Calculated properties

r2SCAN predicts that HfV5CN5 in P3m1 (-1.2% biaxial strain in the (0001) plane) has a lattice parameter along the a axis of 2.814 angstrom, a c-axis lattice parameter of 16.03 angstrom, a calculated density of 7.783 g/cm³, an average nearest-neighbor distance of 2.080 angstrom, a shortest bond length from V to its first coordination sphere of 2.047 angstrom and a distance from V to its farthest first-shell neighbor of 2.094 angstrom. PBEsol predicts that AlIn3As4 in R3m has a lattice parameter along the a axis of 4.234 angstrom, a c-axis lattice parameter of 41.50 angstrom, a calculated density of 5.190 g/cm³, an average nearest-neighbor distance of 2.565 angstrom, a shortest bond length from In to its first coordination sphere of 2.612 angstrom and a distance from In to its farthest first-shell neighbor of 2.647 angstrom. PBE gives Al5Fe2Si5 in Cmcm a lattice parameter along the a axis of 5.323 angstrom, a lattice constant b of 12.17 angstrom and a c-axis lattice parameter of 10.93 angstrom. PBEsol predicts that Ga2PAs in Pmn21 (+2% biaxial strain in the (001) plane) has a lattice parameter along the a axis of 4.003 angstrom, a lattice constant b of 8.010 angstrom, a c-axis lattice parameter of 5.432 angstrom, a calculated density of 4.678 g/cm³, an average nearest-neighbor distance of 2.391 angstrom and a shortest bond length from As to its first coordination sphere of 2.448 angstrom. PBEsol predicts that sodium lanthanum titanate in Amm2 (+1.2% isotropic strain within the (010) plane) has a lattice parameter along the a axis of 7.886 angstrom, a lattice constant b of 5.397 angstrom, a c-axis lattice parameter of 5.511 angstrom, a calculated density of 5.006 g/cm³, an average nearest-neighbor distance of 2.079 angstrom and a shortest bond length from Na to its first coordination sphere of 2.699 angstrom. PBE+D3(BJ) predicts that Sn2W2S3Se5 in P3m1 has a lattice parameter along the a axis of 3.429 angstrom, a c-axis lattice parameter of 24.88 angstrom, a calculated density of 7.184 g/cm³, an average nearest-neighbor distance of 2.590 angstrom, a shortest bond length from W to its first coordination sphere of 2.476 angstrom and a distance from W to its farthest first-shell neighbor of 2.567 angstrom. PBE+D3(BJ) gives bismuth selenide iodide in Pnma a lattice parameter along the a axis of 8.657 angstrom, a lattice constant b of 4.209 angstrom, a c-axis lattice parameter of 10.51 angstrom, a calculated density of 7.197 g/cm³, an average nearest-neighbor distance of 2.918 angstrom and a shortest bond length from Bi to its first coordination sphere of 2.754 angstrom. Experimentally, it has a = 8.697, b = 4.221, c = 10.574 Å (293 K, diffraction, on the paper's own axes) and a density of 7.16 g/cm³ (298 K, X-ray). PBE gives SrNi4Ge2 in I4/mcm a lattice parameter along the a axis of 7.614 angstrom and a c-axis lattice parameter of 7.308 angstrom. PBE predicts that Hf3PbBa2O9 in P4/mmm (at 4 gigapascals) has a lattice parameter along the a axis of 4.148 angstrom, a c-axis lattice parameter of 12.44 angstrom, a calculated density of 9.013 g/cm³, an average nearest-neighbor distance of 2.241 angstrom and an avg. NN distance at the Ba site (12 neighbors) of 2.935 angstrom. PBE gives Sc2GaN3 in C2/m (-3% uniaxial strain along [100]) a lattice parameter along the a axis of 15.70 angstrom, a lattice constant b of 3.145 angstrom, a c-axis lattice parameter of 5.504 angstrom, a calculated density of 5.156 g/cm³, an average nearest-neighbor distance of 2.162 angstrom and a shortest bond length from Ga to its first coordination sphere of 2.112 angstrom. rev-vdW-DF2 gives AlB2N3 in Cm a lattice parameter along the a axis of 13.03 angstrom, a lattice constant b of 2.641 angstrom, a c-axis lattice parameter of 7.454 angstrom, a calculated density of 2.705 g/cm³, an average nearest-neighbor distance of 1.513 angstrom and a lattice angle β of the conventional cell of 119.9 degrees. PBE gives Al2SeS in Pmn2_1 a lattice parameter along the a axis of 3.748 angstrom, a lattice constant b of 5.811 angstrom, a c-axis lattice parameter of 9.365 angstrom, a calculated density of 2.687 g/cm³, an average nearest-neighbor distance of 2.354 angstrom and a shortest bond length from Se to its first coordination sphere of 2.435 angstrom. PBEsol predicts that Ge3Si5 in P3m1 (-1% isotropic strain within the (0001) plane) has a lattice parameter along the a axis of 3.855 angstrom, a c-axis lattice parameter of 12.89 angstrom, a calculated density of 3.587 g/cm³, an average nearest-neighbor distance of 2.366 angstrom, a shortest bond length from Ge to its first coordination sphere of 2.377 angstrom and a distance from Ge to its farthest first-shell neighbor of 2.461 angstrom. PBEsol gives HfWO5 in Pmm2 a lattice parameter along the a axis of 3.846 angstrom, a lattice constant b of 13.20 angstrom, a c-axis lattice parameter of 3.868 angstrom, a calculated density of 7.481 g/cm³ and an average nearest-neighbor distance of 1.889 angstrom. PBEsol predicts that AlCo2Ti in P4/mmm has a lattice parameter along the a axis of 4.059 angstrom, a c-axis lattice parameter of 2.896 angstrom, a calculated density of 6.709 g/cm³ and an average nearest-neighbor distance of 2.493 angstrom. LDA gives SnAu3 in P-6m2 a lattice parameter along the a axis of 3.007 angstrom, a c-axis lattice parameter of 9.459 angstrom, a calculated density of 15.91 g/cm³, an average nearest-neighbor distance of 2.896 angstrom, a shortest bond length from Sn to its first coordination sphere of 3.007 angstrom and a distance from Sn to its farthest first-shell neighbor of 3.009 angstrom.